Calculated properties

Ga₆P₃As₂Sb (space group P4̄m2, #115) by DFT (PBEsol) → computed electronic band gap 0.55 eV
Ca₂HgGe (space group Fm3̄m, #225) by HSE06 hybrid DFT (remark: doubtful: the gap is so narrow that the bands may be crossed or inverted) → computed electronic band gap 0.05 eV
Sr2SH2 (space group I4/mmm), on the lattice of Ba2SH2 by HSE06 hybrid DFT → computed electronic band gap 3.08 eV
stannite Cu2HgGeS4 (space group I-42m), +0.5% biaxial strain in the (110) plane by DFT (PBEsol) → computed electronic band gap 0.00 eV [experimental value: unstrained Cu2HgGeS4 (high-temperature orthorhombic, Pmn21): band gap 1.6 eV]
CsKCd₂SPo₂ (space group Cm, #8), biaxial ε∥ = +2.4%, (001) plane by r2SCANh → computed electronic band gap 1.87 eV
CsLi₂Sb (space group Pmmn, #59) by HSE06 hybrid DFT → computed electronic band gap 1.40 eV
ZrAlZn (space group I4mm) by HSE06 hybrid DFT → computed electronic band gap 0.00 eV
TiGaB (space group P6̄m2, #187), biaxial ε∥ = +1%, (0001) plane by HSE06 hybrid DFT → computed electronic band gap 0.00 eV
Zr₂TaSn (space group Cmcm, #63) by HSE06 hybrid DFT → computed electronic band gap 0.00 eV
CuAuCdSnTe₄ (space group I4̄, #82) by r2SCAN+rVV10 → computed electronic band gap 0.00 eV
Cd3ZnS4 (space group P-43m) by AM05 → computed electronic band gap 1.25 eV
BaSrCaB₂O₆ (space group Cm, #8) by DFT (PBEsol) → computed electronic band gap 3.99 eV
CdSbS₂Br (space group C2/m, #12) by HSE06 hybrid DFT → computed electronic band gap 2.30 eV
Nb₅VCN₅ (space group P3m1, #156) by r2SCAN-L → computed electronic band gap 0.00 eV
Cd₅MgS₄TeSe (space group Pm, #6) by rev-vdW-DF2 → computed electronic band gap 0.45 eV
Hf₂TiSiO₈ (space group I4̄m2, #119) by GLLB-SC → computed electronic band gap 6.32 eV
Sc₃In₂Al (space group P4/mmm, #123) by revTPSS → computed electronic band gap 0.00 eV
CoC₂N₂S₂ (space group C2/m, #12), at 0.5 gigapascals by HSE06 hybrid DFT → computed electronic band gap 2.72 eV [experimental value: CoC2N2S2 (C2/m) at ambient pressure: band gap 3.2 eV (powder, diffuse reflectance)]
Bi₄As₂Se₃ (space group P3̄m1, #164), -3% [11̄00] uniaxial strain, lateral dimensions fixed by mTASK → computed electronic band gap 0.90 eV
epsilon-InSe, (0001)-plane biaxial strain: +2.4%, cell clamped out of plane by DFT-LDA → computed electronic band gap 0.00 eV [experimental value: unstrained InSe (P-6m2): band gap 1.31 eV (4 K, near-band-edge photoluminescence peak)]
LaRu₂SiAs (space group I4mm, #107), (001)-plane biaxial strain: +1%, cell clamped out of plane by HISS → computed electronic band gap 0.00 eV
HfSn₃S₆Se₂ (space group C2/m, #12) by HSE06 hybrid DFT → computed electronic band gap 1.19 eV
YTeF (space group Pnma), on the lattice of YSeF by HSE06 hybrid DFT → computed electronic band gap 1.95 eV
CdHgZnTe3 (space group Imm2) by HSE06 hybrid DFT → computed electronic band gap 1.07 eV